Calculated properties

| formula | symmetry | case | theory | remark | result | expt. |
|---|---|---|---|---|---|---|
| Cs₄FI₃ | No. 221 | - | LDA | - | bulk elastic modulus 14 GPa | - |
| La₂ScY | No. 119 | - | PBEsol | - | second-order elastic constant C33 52.86 GPa; second-order elastic constant C44 26.91 GPa; free-carrier plasma energy averaged over all directions 3.612 eV; intraband plasma energy for polarisation parallel to the basal plane 3.720 eV; bare c-axis plasma frequency ω_p,c 3.388 eV; orientationally averaged ρλ figure of merit 10.89 10⁻¹⁶ Ω m² | - |
| Cu₄Mg₄Sb₃Sn | No. 215 | - | PBEsol | - | volume per atom 19.5 Å³ per atom | - |
| Al₂Ca₃Te₆ | No. 146 | - | PBEsol | without LO-TO splitting | maximum zone-center phonon frequency (no LO-TO splitting) 325 cm-1 | - |
| FGeLaN₂ | No. 63 | uniaxial [100] strain of -2.4% | HSE06 | - | theoretical minimum vertical band gap 2.647 eV; strain-induced change in total energy 3.598 meV per atom; uniaxial normal stress (compression negative) -3.068 GPa | - |
| CuNiSi₂Ti | No. 119 | cell parameters taken from ZrNiCuSi₂ | PBEsol | - | lowest optical-branch frequency at the BZ center (negative for an imaginary mode) 146.8 cm-1 | - |
| Se₄Sn₂Te₂V | No. 12 | - | HSE06 | not the ground state | theoretical bandgap energy 0.00 eV | - |
| Ti₄Zn | No. 139 | - | HSE06 | doubtful: it relaxed to a cell whose proportions differ from the given one's by over 8%; without LO-TO splitting | maximum zone-center phonon frequency (no LO-TO splitting) 274 cm-1 | - |
| AsBi₂Cd₃Sb₃Sn₃ | No. 8 | - | HSE06 | - | theoretical bandgap energy 0.00 eV | - |
| Al₃InP₂Sb₂ | No. 160 | - | PET-OMAD-S (machine-learned potential) | - | ΔH_f -0.22 eV/atom | - |
| NiZr₃ | No. 123 | - | EAM (force field) | - | bulk elastic modulus 108 GPa | - |
| kesterite CZTSe | - | under biaxial strain of +2% in the (001) plane, other dimensions fixed | PET-MAD-S 1.6 (machine-learned potential) | - | strain-induced change in total energy 7.120 meV per atom; average in-plane stress (tensile positive) 2.358 GPa | - |
| Cr₃MoNb₂ | No. 166 | (0001) biaxial strain, ε = +1% | PBEsol | without LO-TO splitting | maximum zone-center phonon frequency (no LO-TO splitting) 399 cm-1 | - |
| w-boron arsenide | - | (101̄0) biaxial strain, ε = +1% | GFN1-xTB (tight binding) | - | volume per atom 13.3 Å³ per atom | unstrained BAs (F-43m): volume 13.63 Å³/atom (diffraction) |
| AlBrCuGaS₃ | No. 8 | - | PET-MAD-S 1.6 (machine-learned potential) | - | shear sound speed (polycrystalline) 2.613 km s⁻¹; Debye temperature derived from elastic moduli 311.1 K | - |
| Cd₂GaLiS₄ | No. 121 | - | B3LYP | - | theoretical bandgap energy 3.37 eV | - |
| Li₂O₄PTl | No. 121 | - | HSE06 | - | volume per atom 12.6 Å³ per atom | - |
| Al₃RhTa₂ | No. 194 | - | HSE06 | - | lowest optical-branch frequency at the BZ center (negative for an imaginary mode) 75.71 cm-1 | - |
| strontium zinc oxide (SrZnO₂) | No. 166 | (101̄0) biaxial strain, ε = +2% | PBEsol | without LO-TO splitting | maximum zone-center phonon frequency (no LO-TO splitting) 735 cm-1 | - |
| AlGa₃Sb₄ | No. 38 | uniaxial [001] strain of +1.2% | mBJ | - | theoretical minimum vertical band gap 0.843 eV | - |
| CuAl2-type AgIn₂ | - | (110) biaxial strain, ε = -1.5% | r²SCAN | - | lowest optical-branch frequency at the BZ center (negative for an imaginary mode) 45.68 cm-1 | - |
| GaMgPd₂ | No. 123 | - | PBEsol | - | volume per atom 14.7 Å³ per atom | - |
| magnesium metagermanate (MgGeO₃) | No. 155 | cell parameters taken from MgSiO₃ | HSE06 | - | theoretical bandgap energy 6.18 eV | unstrained MgGeO3 (Pbca): optical gap 5.68 eV (polycrystal, 295 K, diffuse reflectance) |
| YZnPO | R-3m | +2.25% shear strain between [1-100] and [11-20] | r2SCAN+rVV10 | - | strain-induced change in total energy 1.651 meV per atom; shear stress component 1.445 GPa | - |
| Co₅Ge₄Ir₂Ni | No. 42 | - | PBEsol | - | electronic DOS in a window of about ±0.4 eV centered on the Fermi energy 1.015 states/eV per atom; degree of spin polarisation around E_F -53.34 %; largest single-site spin moment (m_max) 1.281 Bohr magnetons | - |
| Ge₄Ni₂TiZr | No. 99 | - | HSE06 | - | electronic DOS in a window of about ±0.2 eV centered on the Fermi energy 0.429 states/eV per atom; G_VRH 64.38 GPa; Young's modulus (Voigt–Reuss–Hill average) 165.9 GPa; second-order elastic constant C11 202.6 GPa; second-order elastic constant C12 70.47 GPa; second-order elastic constant C13 113.4 GPa | - |
| As₄O₃Rh₄S | No. 8 | - | MACE-MPA-0 (machine-learned potential) | - | ΔH_f -0.63 eV/atom | - |
| MoPdV₂ | No. 123 | - | HSE06 | - | Debye temperature derived from elastic moduli 365.4 K | - |
| CoNiZr₄ | No. 97 | - | PET-OMat-S (machine-learned potential) | - | largest normal-mode wavenumber at the simulation cell's Brillouin-zone center 201.9 cm-1 | - |
| AuZn5 | P-62m | - | r²SCAN | - | lowest optical-branch frequency at the BZ center (negative for an imaginary mode) 86.07 cm-1 | - |
| Zr2S3Te | P3m1 | - | LDA | - | bulk elastic modulus 38 GPa | - |
| 4H-silicon carbide | - | (0001) biaxial strain, ε = -2.4% | rSCAN | - | theoretical minimum vertical band gap 3.705 eV | unstrained SiC (3C, F-43m): smallest direct gap 6.0 eV (298 K) |